{"compound": "Os2Si3", "space_group": "Pbcn", "system": "+3% biaxial strain in the (001) plane, other dimensions held", "method": "PBE0@PBE", "theoretical smallest valence-to-conduction band gap at the same k-point [eV]": 2.490, "lab value": "unstrained Os2Si3 (orthorhombic, Pbcn): band gap 2.3 eV"}
{"compound": "rutile RuO2", "system": "+1% uniaxial strain along [001], other dimensions held", "method": "PW91", "electronic density of states near the Fermi level (within about 0.2 eV) [states/eV per atom]": 0.582, "E_strain [meV atom⁻¹]": 1.561, "σ (uniaxial, tension positive) [GPa]": 5.212}
{"compound": "AgTaO3", "space_group": "Pm-3m, no. 221", "system": "-3% biaxial strain in the (001) plane", "method": "GGA-PBEsol", "hole conductivity effective mass (directional harmonic mean) [mₑ]": 0.811, "E_strain [meV atom⁻¹]": 40.33, "mean biaxial stress (tension positive) [GPa]": -18.23}
{"compound": "Ag2CuAl", "space_group": "I-4m2", "method": "GGA-PBEsol", "remark": "doubtful", "free-carrier plasma energy averaged over all directions [eV]": 8.090, "Drude ħω_p (ab-plane component) [eV]": 8.431}
{"compound": "GaAlN2", "space_group": "P3m1, no. 156", "system": "P3m1 order with 17% unlike pairs", "method": "PBE+D4", "remark": "doubtful: it includes the strain energy of another functional's geometry", "formation enthalpy [eV/atom]": -1.11}
{"compound": "Ta3Nb3CN2", "space_group": "P3m1, no. 156", "system": "-2.25% biaxial strain in the (0001) plane", "method": "GGA-PBEsol", "cell length a [Å]": 3.032, "lattice parameter c [Å]": 14.80, "ρ [g/cm^3]": 12.14, "average nearest-neighbor distance ⟨dNN⟩ [Å]": 2.148, "minimum distance from Ta to its nearest neighbors [Å]": 2.139, "largest Ta–ligand distance in the first coordination shell [Å]": 2.154}
{"compound": "TiTaN2", "space_group": "P3m1, no. 156", "system": "on the lattice of TiWN2", "method": "GGA-PBE", "electronic density of states near the Fermi level (within about 0.2 eV) [states/eV per atom]": 0.673, "average band velocity magnitude at EF [10⁵ m/s]": 2.994}
{"compound": "Se", "space_group": "P3121, no. 152", "method": "PET-OMAD-S+D3(BJ) (machine-learned potential)", "bulk modulus [GPa]": 43, "lab value": "bulk modulus 8.3 GPa (298 K)"}
{"compound": "PbSi3C3Sn", "space_group": "Cm", "method": "PET-OMat-S (machine-learned potential)", "formation enthalpy [eV/atom]": 0.57}
{"compound": "Ti4Mn2Ag3O13", "space_group": "C2/m, no. 12", "method": "PBE+U", "cell length a [Å]": 14.70, "b [Å]": 3.841, "lattice parameter c [Å]": 9.540, "conventional unit cell angle β [°]": 102.8}
{"compound": "InGa3N4", "space_group": "Pm-3m, no. 221", "method": "GGA-PBEsol", "ρ [g/cm^3]": 7.648, "average nearest-neighbor distance ⟨dNN⟩ [Å]": 2.177, "cell length a [Å]": 4.353, "average Ga-site bond length (6 nearest neighbors) [Å]": 2.177}
{"compound": "VMn2Sn", "space_group": "Fm-3m", "method": "r2SCAN meta-GGA", "remark": "doubtful", "total magnetic moment per atom [μ_B/atom]": 1.19}
{"compound": "cubic CdS", "space_group": "F-43m, no. 216", "method": "GGA-PBEsol", "volume [Å³ per atom]": 24.8, "lab value": "volume 24.81 Å³/atom (diffraction)"}
{"compound": "GeBi2Te4", "system": "sheet, +1% uniaxial strain in its plane, at right angles to a shortest lattice vector", "method": "SCAN", "remark": "doubtful", "E_vac − E_VBM [eV]": 4.83}
{"compound": "Hf9V3WP", "space_group": "P63/mmc, no. 194", "method": "GGA-PBE", "total magnetic moment per atom [μ_B/atom]": 0.00}
{"compound": "In2TlAlSb4", "space_group": "P-4m2, no. 115", "method": "MACE-MPA-0 (machine-learned potential)", "G_VRH [GPa]": 16.61, "VRH Young's modulus [GPa]": 43.98, "elastic stiffness constant C11 [GPa]": 70.31, "elastic stiffness constant C12 [GPa]": 19.88, "elastic stiffness constant C13 [GPa]": 34.94, "elastic stiffness constant C33 [GPa]": 55.33}
{"compound": "CsKS", "space_group": "F-43m", "method": "PET-OMAD-S+D3(BJ) (machine-learned potential)", "G_VRH [GPa]": 4.13, "VRH Young's modulus [GPa]": 11.53, "elastic stiffness constant C11 [GPa]": 29.00, "elastic stiffness constant C12 [GPa]": 13.18, "elastic stiffness constant C44 [GPa]": 2.59}
{"compound": "orthorhombic LaScO3", "space_group": "Pnma, no. 62", "system": "+4.5% uniaxial strain along [100]", "method": "MACE-MPA-0 (machine-learned potential)", "E_strain [meV atom⁻¹]": 14.99, "σ (uniaxial, tension positive) [GPa]": 8.013}
{"compound": "wurtzite CdTe", "space_group": "P63mc", "method": "GGA-PBEsol", "theoretical energy band gap [eV]": 0.68, "lab value": "CdTe (P63mc): band gap 1.47 eV (film, UV-Vis absorption)"}
{"compound": "Sn2CdSeTe2", "space_group": "P3m1, no. 156", "method": "GGA-PBE", "formation enthalpy [eV/atom]": -0.36}
{"compound": "CaHfAu10", "space_group": "P6/mmm, no. 191", "method": "DFT-LDA", "theoretical energy band gap [eV]": 0.00}
{"compound": "ZnSe", "space_group": "P4/nmm", "method": "r²SCAN+rVV10", "formation enthalpy [eV/atom]": -0.63, "lab value": "ZnSe (F-43m): formation enthalpy -163 kJ/mol (298 K)"}
{"compound": "Ag6SiWO8", "space_group": "R3, no. 146", "method": "PBEsol+U", "remark": "doubtful", "hole conductivity effective mass (directional harmonic mean) [mₑ]": 6.022}
{"compound": "Fe2Mn2Ni", "space_group": "I4mm, no. 107", "method": "vdW-DF-cx", "remark": "not the ground state", "total magnetic moment per atom [μ_B/atom]": 1.53}